Calculated properties

Compound & Symmetry & Method & Result & experiment \\
\hline
rhombohedral CsGeCl3 & - & hybrid DFT (HSE06) & calculated E_g^dir 2.43 eV & - \\
TlInB2O6 & #148 & DD-RSH-CAM with spin-orbit coupling & calculated E_g 4.7 eV & - \\
CaI2·H2O & #44 & r2SCAN+rVV10 & atomic volume 22 A^3/atom & - \\
Sr3SiO & #167 & hybrid DFT (HSE06) & calculated E_g 0.6 eV & Sr3SiO (Pnma): band gap 0.84 eV (powder, diffuse reflectance) \\
NaN3 & I-4m2 & DFT (r2SCAN) & atomic volume 19 A^3/atom & - \\
CeLiBr4F & #82 & r2SCAN+rVV10 & mass density 4.01 g/cm³; energy above the lowest-energy combination of other phases 76 meV per atom; crystal binding energy relative to isolated atoms 3.93 eV atom⁻¹ & - \\
PdCl3 & #71 & r2SCAN+rVV10 & maximum on-site magnetic moment 0.18 μ_B; μ_0M_s 0.02 T; modulus of the electron spin polarization P(E_F) 53 % & - \\
NbLi3S4 & #215 & r2SCAN+rVV10 & mass density 1.87 g/cm³; energy above the lowest-energy combination of other phases 97 meV per atom; crystal binding energy relative to isolated atoms 4.25 eV atom⁻¹ & NbLi3S4 (rock salt): density 2.92 g/cm³ (powder, mechanochemically prepared, may contain amorphous phase, gas pycnometry) \\
Zr3SnO8 & P2 & DFT (r2SCAN) & atomic volume 12 A^3/atom & - \\
Nb2ZrZnO8 & #3 & hybrid DFT (HSE06) & calculated E_g^dir 4.92 eV & - \\
BeIBr & Pmm2 & r2SCAN+rVV10 & mass density 4.30 g/cm³; energy above the lowest-energy combination of other phases 56 meV per atom; crystal binding energy relative to isolated atoms 3.10 eV atom⁻¹ & - \\
Rh2RbP2 & #139 & phonons alone in PBEsol, at 300 K & 300 K mean free path of conduction electrons 13.0 nm & - \\